{"compound": "orthorhombic ordered Zr0.5Ti0.5O2", "space_group": "#47", "method": "SevenNet-0+D3(BJ) (machine-learned potential)", "ΔHf [eV per atom]": -3.18, "experiment": "ZrTiO4 (Pbcn): formation enthalpy = -2024.1 kJ/mol (298 K)"}
{"compound": "trigonal GaS3Sc", "space_group": "#156", "system": "sheet, 1L nanosheet", "method": "PET-OMAD-S+D3(BJ) (machine-learned potential)", "ΔHf [eV per atom]": -1.32}
{"compound": "trigonal Ge6SiSn5", "space_group": "#156", "method": "LAK", "ΔHf [eV per atom]": 0.13}
{"compound": "tetragonal Bi2GeTe4", "space_group": "#119", "method": "GGA-PBEsol", "ΔHf [eV per atom]": -0.05, "experiment": "Bi2GeTe4 (alloy, R-3m): formation enthalpy = -114 kJ/mol (quantitative DTA)"}
{"compound": "monoclinic ordered Sb2Te2.5Se0.5", "space_group": "#6", "method": "PET-OMAD-S+D3(BJ) (machine-learned potential)", "ΔHf [eV per atom]": -0.13}
{"compound": "monoclinic MoS2Se2Sn", "space_group": "#8", "system": "sheet, 1L nanosheet", "method": "LDA", "remark": "doubtful: it includes the strain energy of another functional's geometry", "ΔHf [eV per atom]": -0.33}
{"compound": "tetragonal AgAsFe", "space_group": "#129", "method": "LDA", "ΔHf [eV per atom]": -0.10}
{"compound": "hexagonal CdHg2Ni6Pb3", "space_group": "#187", "method": "GGA-PBEsol", "remark": "doubtful: it includes the strain energy of another functional's geometry", "ΔHf [eV per atom]": 0.02}
{"compound": "cubic perovskite potassium niobate", "method": "r²SCAN", "ΔHf [eV per atom]": -2.82, "experiment": "KNbO3 (orthorhombic perovskite, Amm2): formation enthalpy = -1336 kJ/mol (powder, 298 K, oxide melt solution calorimetry with thermochemical cycle)"}
{"compound": "TaWMo2Si8", "space_group": "Cmm2", "method": "GGA-PBEsol", "ΔHf [eV per atom]": -0.53}
{"compound": "monoclinic GeHfO8Sn2", "space_group": "#10", "method": "MACE-MPA-0 (machine-learned potential)", "ΔHf [eV per atom]": -2.24}
{"compound": "hexagonal Mg2Sc", "space_group": "#194", "method": "r²SCAN", "ΔHf [eV per atom]": 0.03}